First-principles data

With HSE06, we obtain for Na1 Rb1 S1 (P4_2/mmc) a theoretical minimum direct band gap of 2.800 eV.
Calculations on NaCl-type strontium oxide (at 4 GPa) with GW (G0W0 from LDA) yield a theoretical minimum direct band gap of 5.428 eV. In the lab, SrO (NaCl structure, Fm-3m) at ambient pressure shows a smallest direct gap of 5.79 eV (2 K, at X).
Calculations on Au2 K1 P1 Se4 (I222) (at 4.5 GPa) with evGW0@r2SCAN yield a theoretical minimum direct band gap of 1.115 eV.
Calculations on LiTiRhPb (F-43m) (at 2.5 GPa) with HSE06 yield a theoretical minimum direct band gap of 2.037 eV.
With DD-PBE0, we obtain for Cd5STe4 (I-4) (+2.25% shear strain between [001] and [110]) a theoretical minimum direct band gap of 1.214 eV.
Calculations on AuBiS2 (R-3m) (-1.5% biaxial strain in the (0001) plane) with HSE06 yield a theoretical minimum direct band gap of 2.412 eV, an energy relative to the unstrained structure of 2.208 meV atom⁻¹ and a direction-averaged in-plane stress σip (positive for tension) of -0.832 GPa.
With HSE06, we obtain for Li1 O2 V1 (P6_3/mmc) (on the lattice of LiNbO2) a theoretical minimum direct band gap of 1.249 eV.
Calculations on magnesium germanium nitride (I-42d) (at 9 GPa) with RS-DDH yield a theoretical minimum direct band gap of 4.667 eV. Measurements on MgGeN2 (Pna21) find a band gap of 4.28 eV (film, optical transmittance).
With evGW0@r2SCAN, we obtain for ordered In0.5Ga0.5N (I-42d) a theoretical minimum direct band gap of 1.207 eV. In the lab, In0.5Ga0.5N (alloy, wurtzite, P63mc) shows a band gap of 1.75 eV (film, 295 K, optical absorption).
With evGW0@r2SCAN, we obtain for theta-alumina a theoretical minimum direct band gap of 8.150 eV. As measured, Al2O3 (hR10, R-3c) has a band gap of 8.7 eV (ceramic, >99% purity).
With HSE06, we obtain for Ge1 N2 O1 Si1 (Cc) (on the lattice of TiSiN2O) a theoretical minimum direct band gap of 4.581 eV.
With TASK, we obtain for ZrOHI (R-3m) a theoretical minimum direct band gap of 2.845 eV.
Calculations on α-N (Pa-3) (at 3 GPa) with r2SCAN+D4 yield a theoretical minimum direct band gap of 7.473 eV. When N2 (Pa-3) is measured, the optical gap is 8.5 eV (film, 6 K, VUV absorption).
With LC-ωPBE, we obtain for ordered Mg0.2Zn0.8S0.8Se0.2 (R3m) (+3% biaxial strain in the (0001) plane, other dimensions held) a theoretical minimum direct band gap of 7.394 eV.
With HSE06, we obtain for Ge2 In1 O7 Y1 (C2) (-1% biaxial strain in the (001) plane) a theoretical minimum direct band gap of 4.838 eV.
With HSE06, we obtain for ordered AlP0.2Sb0.8 (R3m) (at 4.5 GPa) a theoretical minimum direct band gap of 1.052 eV.